ZrHfO4 in P-4m2 (at 12 GPa) was studied in PW91, where its harmonic average of the effective mass of holes over crystal directions equals 1.121 mₑ.
WTaGe2Si2 in Cm was studied in GGA-PBE, where its calculated band gap equals 0.0 eV.
Within r²SCAN, Al5P2As3 in R3m is found to have a harmonic average of the effective mass of holes over crystal directions of 0.316 mₑ.
willemite-II Si3N4 (+1.5% axial strain in the [001] direction) was studied in GFN1-xTB (tight binding) (remark: doubtful), where its harmonic average of the effective mass of holes over crystal directions equals 2.428 mₑ.
In the lab, HgCl (I4/mmm) shows a volume of 27.35 Å³/atom (diffraction). Within DFT-LDA, calomel (HgCl) is found to have a volume of 25 Å³ per atom.
Ni8Ge3Si in Imm2 (at 3 GPa) was studied in GGA-PBEsol, where its volume equals 11 Å³ per atom.
Within DFT-LDA, Zr2CN in R-3m (-2.25% axial strain in the [11-20] direction) is found to have a density of states N(E) averaged over approximately EF ± 0.2 eV of 0.253 states/eV per atom and a Fermi-surface average of vF of 8.223 10⁵ m/s.
Within rigid-ion Morse (force field), Zn2SnSiO6 in R3 is found to have a Hill-averaged shear modulus GH of 67.81 GPa, an E_Hill of 178.1 GPa, a c11 of 325.7 GPa, a c12 of 140.6 GPa, a c13 of 67.91 GPa and a c33 of 256.0 GPa.
Within PET-OMAD-S+D3(BJ) (machine-learned potential), GaScAs2 in P3m1 (remark: without LO-TO splitting) is found to have a highest phonon wavenumber at q = 0 (without LO–TO splitting) of 308 1/cm.
In the lab, CoSrO3 (cubic perovskite, Pm-3m) shows a saturation moment per atom of 0.5 μB. Within GGA-PBE, perovskite CoSrO3 (alternating spin-up and spin-down (111) planes) is found to have a total magnetic moment per atom of 0.0 μB per atom.
Within MACE-MPA-0 (machine-learned potential), Cr2ZrHf2N5 in R3m (+1% biaxial strain parallel to (0001)) is found to have a strain energy per atom of 2.705 meV per atom and an average in-plane stress (σxx + σyy)/2 (tensile > 0) of 4.054 GPa.
Within RPBE, SnSrS3 in P6_3mc (remark: doubtful: the gap is so narrow that the bands may be inverted) is found to have a harmonic average of the effective mass of holes over crystal directions of 0.727 mₑ.
Within DFT-LDA, BAl3N4 in Cm is found to have a harmonic average of the effective mass of holes over crystal directions of 0.845 mₑ.
Within r²SCAN, Zn5SSe2Te2 in Imm2 is found to have a cell parameter a of 4.108 Å, a unit-cell parameter b of 4.109 Å, a c-axis length of 28.77 Å, a mass density of 5.280 g/cm3, a ⟨dNN⟩ of 2.477 Å and a min. Te–1NN distance of 2.602 Å.
AgBa2Sb in Fm-3m (+0.5% biaxial strain parallel to (110)) was studied in GGA-PBE, where its strain energy per atom equals 0.275 meV per atom and its average in-plane stress (σxx + σyy)/2 (tensile > 0) equals 0.278 GPa.
Within GFN1-xTB (tight binding), Si5C4Sn in R3m (at 4.5 GPa) is found to have a volume of 13 Å³ per atom.
tetragonal BiOBr in P4/nmm (+1.5% uniaxial strain along [100]) was studied in optB88-vdW, where its lowest ω_opt(Γ) (< 0 if imaginary) equals 49.47 1/cm.
Zn3CdS2Se2 in P3m1 (+2.4% axial strain along [1-100] at fixed cross-section) was studied in GGA-PBE, where its strain energy per atom equals 3.333 meV per atom and its uniaxial stress σ (positive in tension) equals 2.053 GPa.
Within MACE-MPA-0 (machine-learned potential), TiSiO4 in I4_1md (+1.5% equibiaxial strain in (100), other strain components zero) is found to have a strain energy per atom of 8.601 meV per atom and an average in-plane stress (σxx + σyy)/2 (tensile > 0) of 9.497 GPa.
Sr4Cs in R-3m was studied in GGA-PBEsol, where its density of states N(E) averaged over approximately EF ± 0.2 eV equals 1.280 states/eV per atom.
Within GGA-PBE, Zn2FePd in P4/mmm is found to have a density of states N(E) averaged over approximately EF ± 0.2 eV of 0.491 states/eV per atom, a Fermi-surface average of vF of 4.540 10⁵ m/s, a spin polarisation of the electronic states near the Fermi level of -47.44 % and a maximum atom-resolved spin moment of 2.376 μ_B.
Within GGA-PBE, CuAgIrCo in P3m1 is found to have a mass density of 12.50 g/cm3, a ⟨dNN⟩ of 2.591 Å, a cell parameter a of 2.708 Å, a c-axis length of 8.833 Å and an average Co-site bond length (12 nearest neighbors) of 2.630 Å.
ReMoSe4 in P-6m2 was studied in PBE+D3(BJ), where its formation energy from the elements equals -0.4 eV per atom.
Fe5Co3Pd2 in P4/mmm was studied in r²SCAN, where its density of states N(E) averaged over approximately EF ± 0.2 eV equals 0.461 states/eV per atom, its spin polarisation of the electronic states near the Fermi level equals -49.97 % and its maximum atom-resolved spin moment equals 3.049 μ_B.